compound & space group & case & method & result & experiment \\
\hline
TlClBr2 & P1 & - & r2SCAN+D3(BJ) & lowest Γ-point phonon frequency excluding acoustic modes (imaginary reported as negative) 35.53 1/cm & - \\
TaNb2Au3 & P4/mmm & - & MACE-MPA-0 (machine-learned potential) & lowest Γ-point phonon frequency excluding acoustic modes (imaginary reported as negative) 59.38 1/cm & - \\
HfNbPd & P4/nmm & - & DFT-PBEsol & B0 161 GPa & - \\
rhombohedral Sr3V2O8 & R-3m & -3% isotropic strain within the (10-10) plane & LC-ωPBE & calculated Eg 10.80 eV & unstrained Sr3V2O8 (R-3m): band gap = 3.45 eV (powder, 295 K, UV-visible diffuse reflectance) \\